Computed values

Task: estimate the PET-OMat-S+D3(BJ) (machine-learned potential) result for ordered WS₁.₅Se₀.₅ (Cm, monoclinic).
Answer: volume 18.2 Å³ per atom

In experiments on Pd (Fm-3m), the volume is 14.71 Å³/atom (diffraction).
Q: What does MACE-MPA-0 (machine-learned potential) give for dhcp Pd?
A: The volume is 15.6 Å³ per atom.

Q: What does MACE-MPA-0 (machine-learned potential) give for Cd₃MgO₆Zn₂ (Cm, monoclinic)?
A: The volume is 12.0 Å³ per atom.

Q: What does PBE give for AlCr₃S₈Zn₂ (R3̄m, rhombohedral)?
A: The volume is 18.1 Å³ per atom.

Task: estimate the r2SCAN+D3(BJ) result for ordered Al₀.₅Ga₀.₅Sb (P4̄m2, tetragonal).
Answer: volume 28.7 Å³ per atom

Q: What does MACE-MPA-0 (machine-learned potential) give for BaRu2P2 (I4/mmm)?
A: The volume is 20.3 Å³ per atom.

Q: What does PBEsol give for ordered PbTe₀.₅Se₀.₅ (P4/mmm, tetragonal)?
A: The volume is 30.8 Å³ per atom.

Task: estimate the PBE result for ordered Sn₀.₅Si₀.₅O₂ (P2, monoclinic).
Answer: volume 15.6 Å³ per atom